Calculated properties

In2Ga2AlAs5 (R3m), (11-20) surface, 8.4 Å film
functional: PBE
computed minimum direct energy gap: 1.048 eV

Y2TeO6 (R-3)
functional: HSE06@PBE
computed minimum direct energy gap: 4.999 eV

Ta2O5 (Cmmm), (110) surface, 3.7 Å film
functional: HSE06@PBE
computed minimum direct energy gap: 4.782 eV
experimental value: bulk Ta2O5 (Amm2): band gap 4.0 eV (powder, diffuse reflectance)

WMoTe4 (C2/m), nanosheet, 2L
functional: HSE06@PBE
computed minimum direct energy gap: 1.523 eV

(100)-oriented Ga3Al2As5 surface (Imm2), d_slab = 6.1 Å
functional: PBE0@PBE
computed minimum direct energy gap: 1.827 eV
experimental value: Al0.40Ga0.60As (alloy, F-43m): band gap 1.92 eV (film, 296 K, band-edge photoluminescence peak energy, composition by AES)

(10-10)-oriented Na2ThF6 surface (P-62m), d_slab = 10.4 Å
functional: r2SCAN+D4
computed minimum direct energy gap: 7.297 eV

InGaSe2 (P3m1)
functional: HSE06
computed minimum direct energy gap: 1.154 eV

LiI (Fm-3m), (001) surface, 5.9 Å film
functional: PBEsol
computed minimum direct energy gap: 4.407 eV
experimental value: bulk LiI (Fm-3m): band gap 5.9 eV

(11-20)-oriented SnGeSTe surface (R3m), d_slab = 6.2 Å
functional: HSE06@PBE
computed minimum direct energy gap: 0.894 eV

lutetium(III) fluoride (LuF3) (P-3m1), (10-10)-oriented surface, d_slab = 16.5 Å
functional: r2SCAN
computed minimum direct energy gap: 8.016 eV

hafnium zirconate (HfZrO4) (P2_1)
functional: HSE06
computed minimum direct energy gap: 5.909 eV

W2SSe3 (P2/m), nanosheet, 2L
functional: PBE
computed minimum direct energy gap: 1.453 eV

(100)-oriented GaAl4As5 surface (Imm2), d_slab = 6.0 Å
functional: PBEsol
computed minimum direct energy gap: 0.525 eV

MgCdCl4 (P2/c), nanosheet, layer count 1
functional: PBE+D3(BJ)
computed minimum direct energy gap: 4.354 eV

GeSiO4 (Cmmm)
functional: PBEsol
computed minimum direct energy gap: 3.059 eV

α-quartz SiO2 (P3121), (0001) surface, 5.5 Å film
functional: HSE06+D3(BJ)
computed minimum direct energy gap: 5.381 eV
experimental value: bulk SiO2 (P42/mnm): optical gap 8.75 eV (single crystal, 290 K, optical absorption threshold)